Calculated properties

Within r²SCAN, ZrNi₄Sn in F-43m is found to have a modulus of rigidity (G) of 71 GPa and a Young's modulus E of 188 GPa.
C15b ZrNi₅ was studied in r²SCAN, where its modulus of rigidity (G) equals 98 GPa and its Young's modulus E equals 252 GPa. When ZrNi5 (F-43m) is measured, the Young's modulus is 250.2 GPa (polycrystal, film, nanoindentation).
alpha-Li₃BN₂ was studied in r2SCAN+rVV10, where its modulus of rigidity (G) equals 53 GPa and its Young's modulus E equals 129 GPa.
KSr2BiF8 in I4/mmm was studied in r²SCAN, where its modulus of rigidity (G) equals 31 GPa and its Young's modulus E equals 81 GPa.
Within r2SCAN+U, ZnMnTeO6 in P-31c is found to have a modulus of rigidity (G) of 67 GPa and a Young's modulus E of 174 GPa.
Within r²SCAN, Hf₂Sb₂H in P-4m2 is found to have a modulus of rigidity (G) of 52 GPa and a Young's modulus E of 122 GPa.
Within r²SCAN, Ga₄SnC₄ in P6₃mc is found to have a modulus of rigidity (G) of 101 GPa and a Young's modulus E of 245 GPa.
Sr23GeNb4O32 in Cm was studied in r²SCAN, where its modulus of rigidity (G) equals 49 GPa and its Young's modulus E equals 125 GPa.
Within r2SCAN+rVV10, Ba₂ZnSe₃ in Pnma is found to have a modulus of rigidity (G) of 24 GPa and a Young's modulus E of 61 GPa.
Ba₂Fe₂OS₂F₂ in I4/mmm was studied in r²SCAN, where its modulus of rigidity (G) equals 39 GPa and its Young's modulus E equals 100 GPa.
Within r²SCAN, Y₁₆SnRu₁₅O₄₈ in P-1 is found to have a modulus of rigidity (G) of 69 GPa and a Young's modulus E of 185 GPa.
MgFe₄₇Ge₁₆ in I4/mmm was studied in r²SCAN, where its modulus of rigidity (G) equals 72 GPa and its Young's modulus E equals 188 GPa.
Within r²SCAN, Ag₅Au₄Zn₂ in C2/m is found to have a modulus of rigidity (G) of 22 GPa and a Young's modulus E of 61 GPa.
Within r²SCAN, SrPb₂O₃ in Pnma is found to have a modulus of rigidity (G) of 13 GPa and a Young's modulus E of 33 GPa.
Within r²SCAN, Nb₄WSi₃ in I4/mcm is found to have a modulus of rigidity (G) of 130 GPa and a Young's modulus E of 326 GPa.
Within r²SCAN, Pd₂₀Zn₃P₆ in Fm-3m is found to have a modulus of rigidity (G) of 33 GPa and a Young's modulus E of 93 GPa.
Within r2SCAN+rVV10, La₃SbO₇ in Cmcm is found to have a modulus of rigidity (G) of 70 GPa and a Young's modulus E of 178 GPa.
Mg23Zn8WTe32 in P-42m was studied in r2SCAN+rVV10, where its modulus of rigidity (G) equals 15 GPa and its Young's modulus E equals 39 GPa.
Within r2SCAN+rVV10, Rb₂Zn₃SiAs₄ in C222 is found to have a modulus of rigidity (G) of 20 GPa and a Young's modulus E of 51 GPa.
La₄PtO₈ in C2/m was studied in r2SCAN+U+rVV10, where its modulus of rigidity (G) equals 45 GPa and its Young's modulus E equals 118 GPa.
YZr2N3 in C2/m was studied in r²SCAN, where its modulus of rigidity (G) equals 161 GPa and its Young's modulus E equals 391 GPa.
Within r2SCAN+rVV10, Gd₂SnI₂ in P-3m1 is found to have a modulus of rigidity (G) of 13 GPa and a Young's modulus E of 33 GPa.
Within r²SCAN, Rb4SrI6 in R-3c is found to have a modulus of rigidity (G) of 6 GPa and a Young's modulus E of 14 GPa.
Zr₂BN in R-3m was studied in r²SCAN, where its modulus of rigidity (G) equals 129 GPa and its Young's modulus E equals 321 GPa.
VBr₃ in R-3 was studied in r2SCAN+rVV10, where its modulus of rigidity (G) equals 12 GPa and its Young's modulus E equals 29 GPa.
Within r²SCAN, Ti₇Mo(CO₃)₁₆ in P-1 is found to have a modulus of rigidity (G) of 28 GPa and a Young's modulus E of 68 GPa.
TmCoB in P4/nmm was studied in r²SCAN, where its modulus of rigidity (G) equals 76 GPa and its Young's modulus E equals 181 GPa.
Within r²SCAN, Ba₄Mo₃O₁₀ in I4/mmm is found to have a modulus of rigidity (G) of 72 GPa and a Young's modulus E of 187 GPa.
BiCuOS in P4/nmm was studied in r²SCAN, where its modulus of rigidity (G) equals 37 GPa and its Young's modulus E equals 99 GPa.
Within r2SCAN+rVV10, Rb₃Tl₃Bi₂ in Cmcm is found to have a modulus of rigidity (G) of 7 GPa and a Young's modulus E of 19 GPa.
Within r2SCAN+rVV10, AgC₂N₃ in P3₁21 is found to have a modulus of rigidity (G) of 5 GPa and a Young's modulus E of 15 GPa.
Within r²SCAN, ScZr₃Sb₂ in P4mm is found to have a modulus of rigidity (G) of 42 GPa and a Young's modulus E of 111 GPa.